Simulation summary

At the hybrid DFT (HSE06) level, cadmium silicon phosphide (I4̄2d, no. 122) (uniaxially strained by +3.6% along [110]) shows a theoretical band gap of 1.76 eV. Experiment gives unstrained CdSiP2 (chalcopyrite, I-42d) a band gap of 2.3 eV.
At the hybrid DFT (HSE06) level, C3 Nb1 Ta1 Ti1 (P3̄m1, no. 164) shows a theoretical band gap of 0.00 eV.
At the WC level, V2W (I4/mmm) (on the lattice of Nb2W) shows a theoretical band gap of 0.00 eV.
According to HSE06+D3, Cl2 F1 Y1 (P6₃/mmc, no. 194) has a theoretical band gap of 5.93 eV.
At the hybrid DFT (HSE06) level, Al4 Ga1 P4 Sb1 (R3m, no. 160) shows a theoretical band gap of 0.65 eV.
At the rev-vdW-DF2 level, Au3 In1 Sn2 (P6̄m2, no. 187) shows a theoretical band gap of 0.00 eV.
At the HLE16 level, zhangpeishanite (BaFCl) ([001]–[110] shear strain: +3.6%) shows a theoretical band gap of 6.85 eV.
According to HISS, Sr2PdPtSn6 (Amm2) has a theoretical band gap of 0.00 eV.
At the HISS level, CdZn3O4 (Amm2) shows a theoretical band gap of 2.76 eV. Experimentally, CdZn3O4 (alloy, P63mc) has a band gap of 2.46 eV (film, near-band-edge luminescence).
At the optB88-vdW level, B2 O4 S1 Sc2 Se1 (Cm, no. 8) (in the Y₂B₂O₄SeS lattice) shows a theoretical band gap of 1.89 eV.
At the r2SCAN+rVV10 level, Pb3 S2 Se1 (C2/c, no. 15) (-1.6% (001) biaxial strain) shows a theoretical band gap of 0.32 eV.
At the DFT (r2SCAN) level, Cd1 Mg1 P4 Si2 (I4̄, no. 82) (-1.2% (001) biaxial strain) shows a theoretical band gap of 1.84 eV.
At the MS-PBEl level, Bi6 Mg4 O13 (Amm2, no. 38) shows a theoretical band gap of 2.30 eV.
At the M08-SO level, hafnon (hafnium orthosilicate) shows a theoretical band gap of 10.41 eV. In experiments on HfSiO4 (amorphous), the band gap is 6.0 eV.
According to DFT (LDA), Al3 As2 In1 P2 (R3m, no. 160) (under 2 GPa) has a theoretical band gap of 1.18 eV.
According to HSE06+D3(BJ), 3R-molybdenum(IV) sulfide (R3m, no. 160) has a theoretical band gap of 1.47 eV.